Q: What does rVV10 give for a neutral Ta monovacancy (V_Ta) in ordered Hf0.5Zr0.5TaTe4 in P-3m1 (calculated in a cell of 36 atoms)?
A: The mean density of states in a window of roughly ±0.4 eV centred on EF is 0.508 states/eV per atom.

Q: What does MS-B86bl give for neutral Al on the Ru site (Al_Ru) in Al3CuRu in I4mm (25-atom supercell, elemental reference states) (remark: doubtful: it includes the strain energy of another functional's geometry)?
A: The formation energy E_f is 2.7 eV.

Q: What does PBEsol give for Pt2CoO6 in P-31m?
A: The ΔHf is -0.6 eV per atom.

Q: What does HSE03 give for a 2D form of tin(II) iodide in C2/m (2L)?
A: The valence band maximum below the vacuum level is 6.2 eV.
In experiments on SnI2 (C2/m), the ionisation energy is 5.64 eV (film, UPS).

Q: What does r2SCAN give for ordered CsCu3STe0.5Se0.5 in Cm?
A: The ΔHf is -0.5 eV per atom.

Task: estimate the PBEsol result for a (11-20)-oriented surface of Sn2InPd2Au in P-3m1 (thickness t = 9.1 Å).
Answer: WF 4.6 eV

Task: estimate the PBEsol result for a (100) film of Ca4GeS5 (about 9 Å thick (on the ordered crystal's own axes), with Pb for the outermost Ca).
Answer: calculated band-gap energy 1.6 eV

Task: estimate the r2SCAN result for a Sb-for-Sn substitution (Sb_Sn) (site 1 of 4) in Sn4CuAu3 in P-3m1 (on 1 of 24 sublattice sites).
Answer: substitution energy 0.2 eV

Q: What does HSE06 give for a (110)-oriented surface of ordered W0.5Mo0.5Al in P4mm (thickness t = 4.6 Å) (remark: doubtful: it includes the strain energy of another functional's geometry)?
A: The γ_surf is 1.9 J m⁻².

Task: estimate the HSE06 result for yttrium disulfide in P-1.
Answer: VRH shear modulus G 32.87 GPa, Hill Young's modulus EH 86.12 GPa, Poisson's ratio νH in the Hill approximation 0.310, polycrystalline longitudinal sound velocity 5.670 km/s, isotropic aggregate VS 2.977 km/s and θD^el 349.4 K

Task: estimate the HSE06 result for neutral interstitial Ti (Ti_i) in ordered Hf0.25Ti0.75O2 in Cm (calculated in a cell of 36 atoms).
Answer: maximum host-atom displacement 0.294 Å

Task: estimate the N12 result for Mg6STe5 in C2/m.
Answer: θD^el 312.1 K

Task: estimate the PBEsol result for InAuTi4C2 in P-6m2.
Answer: K0 155 GPa

Q: What does LDA give for Ru2OsP12 in P1?
A: The CBM effective mass is 0.47 m_0.

Q: What does LDA give for SrAl in R-3m (remark: doubtful: it includes the strain energy of another functional's geometry)?
A: The ΔHf is -0.2 eV per atom.

Q: What does r2SCAN give for a Zn-for-Ga substitution (Zn_Ga) (6-fold site) in Ga2Sc5YN8 in Cm (on 1 of 6 sublattice sites)?
A: The a-axis length is 13.92 Å, the lattice parameter b is 3.198 Å, the length of lattice vector c is 10.57 Å, the ⟨dNN⟩ (dopant site, 6-fold coordination) is 2.303 Å and the change in cell volume per atom is 0.390 %.

Q: What does EAM (force field) give for Fe2Co5NiPd4 in Cm?
A: The isotropic aggregate VS is 2.298 km/s and the θD^el is 331.1 K.

Task: estimate the HSE06 result for a (010)-oriented surface of WTiO5 in Cm (thickness t = 7.6 Å).
Answer: γ_surf 0.5 J m⁻²

Q: What does PET-OMat-S (machine-learned potential) give for an Ag-for-Cu substitution (Ag_Cu) in In4CuMg in I4/mcm (on 1 of 4 sublattice sites)?
A: The substitution energy is -0.1 eV.

Q: What does rSCAN give for Ta4AlC3 in P63/mmc?
A: The mean density of states in a window of roughly ±0.4 eV centred on EF is 0.312 states/eV per atom.

Task: estimate the PET-OMat-S (machine-learned potential) result for Hf3ZrFe4Cu2 in P1.
Answer: isotropic aggregate VS 2.048 km/s and θD^el 276.0 K

Q: What does PBEsol give for Pd4Fe10CrV in Cmmm (remark: doubtful)?
A: The volumetric mass density is 9.310 g/cc, the mean distance to the closest neighbouring atom is 2.478 Å, the a-axis length is 5.397 Å, the lattice parameter b is 13.31 Å, the length of lattice vector c is 5.397 Å and the average distance d_avg from Cr to the 12 nearest atoms is 2.515 Å.

Task: estimate the r2SCAN+D3(BJ) result for a neutral Se monovacancy (v_Se) (site 1 of 3) in VW3S5Se3 in P3m1 (calculated in a cell of 36 atoms).
Answer: mean density of states in a window of roughly ±0.4 eV centred on EF 0.120 states/eV per atom, degree of spin polarisation around EF -22.68 %, total spin moment per cell 1.006 μB and maximum atom-resolved spin moment 0.304 μB

Q: What does HSEsol give for a (110)-oriented surface of Ni2Mn3 in P4/mmm (thickness t = 7.8 Å)?
A: The calculated band-gap energy is 0.0 eV.